compound & space group & method & remark & result & observed \\
\hline
rhombohedral MgMnO$_3$ (magnesium manganese oxide) & R3c & DFT (r2SCAN) & - & largest atomic moment 2.50 μB; magnetisation 0.74 T; lead of parallel spins over the best other order 1 meV per magnetic atom & MgMnO3 (R-3): ordered moment 2.527 μB (for Mn, 3 K, powder neutron diffraction) \\
Ca2Ru(CN)4 & P-1 & DFT (r2SCAN) & the magnetic order is undecided & largest atomic moment 0.09 μB; magnetisation 0.00 T; size of the spin polarisation at Fermi level 44 %; lead of parallel spins over the best other order 3 meV per magnetic atom & - \\